DFT results

1. 2H-tungsten(IV) selenide, -0.75% equibiaxial strain in (0001): rev-vdW-DF2 mean atomic volume 20.4 Å3/atom [measured: unstrained WSe2 (P63/mmc): volume = 20.15 Å³/atom (diffraction)]